Calculated properties

According to r2SCAN+rVV10, NaCu3S2 (space group R-3m, no. 166) has a cell volume per atom of 20.7 Å^3/atom.

According to HSE06, FeHfTe (space group F-43m, no. 216) has a calculated minimum direct band gap of 2.26 eV.

According to G₀W₀@r2SCAN, Hg2Sn (space group P-3m1, no. 164) has a τe at 2 eV (G₀W₀) of 10.7 fs, a mean free path for inelastic scattering of 2 eV electrons at the G0W0 level of 15.7 nm, a mean free path for inelastic scattering of 5 eV electrons at the G0W0 level of 3.5 nm, a G0W0 quasiparticle lifetime of holes 2 eV below the Fermi level of 9.5 fs and a hole IMFP at 2 eV (G0W0) of 10.2 nm.

According to r2SCAN, BaCu2 (11-22) (space group P6/mmm, no. 191) has a surface energy of 0.63 J/m^2.

According to r2SCAN+rVV10, CsTl3Sn4S6 (space group R3, no. 146) has a ρ of 5.05 g/cc, an energy relative to competing phases of 111 meV atom⁻¹ and a cohesion energy of 3.37 eV atom⁻¹.

According to r2SCAN+rVV10, ordered Na0.25Li2.75P (space group R-3m, no. 166) has a ρ of 1.72 g/cc, an energy relative to competing phases of 34 meV atom⁻¹ and a cohesion energy of 2.80 eV atom⁻¹.

At the the Bethe-Salpeter equation (on r2SCAN's bands) level, NdYIn2O6 (space group P31m) (gap: G0W0) shows a lowest singlet exciton binding energy from the Bethe–Salpeter equation of 0.330 eV, a first bright exciton energy above S1 of 0.000 meV, an offset above S1 of the lowest singlet exciton that is not optically dark of 0.000 meV, a first bright exciton's total oscillator strength of 0.28 per nm³, a lowest bright exciton oscillator strength for optimally polarised light of 0.4 per nm³ and an exciton singlet–triplet splitting of 31.1 meV.

According to r2SCAN+rVV10, stibnite Sb2S3 has a r2SCAN phonon thermal conductivity in the a direction at room temperature from Boltzmann transport theory of 0.56 W/m·K, a κph(300 K) parallel to b from the Peierls–Boltzmann equation at the r²SCAN level of 2.64 W/m·K, a r2SCAN BTE lattice thermal conductivity along c at room temperature of 0.86 W/m·K, a phonon MFP at 50% of cumulative κL at room temperature from the Boltzmann transport equation with r2SCAN of 12.8 nm, an isotropic average of the lattice thermal conductivity tensor at room temperature without isotopic disorder (phonon Boltzmann equation, r2SCAN meta-GGA) of 1.36 W/m·K and a four-phonon scattering rate of heat-carrying phonons normalized to their total rate at room temperature (Boltzmann equation, r2SCAN functional) of 15.0 %. In the lab, it shows a thermal conductivity of 1.3 W/(m K) (300 K).

According to r2SCANh, ZnMo3Te2Se2 (space group P-1, no. 2) has a cell volume per atom of 22.2 Å^3/atom.

According to r2SCAN, the (11-22) surface of Lu5Ir3 (space group P63/mcm) has a WF of 3.35 eV.

At the rev-vdW-DF2 level, GeN2S2O8F6 (space group P21/c) shows a formation enthalpy of -1.34 eV atom⁻¹.

At the r2SCAN level, Fe2OsAl2Si3 (space group P-1, no. 2) shows a formation enthalpy of -0.35 eV atom⁻¹.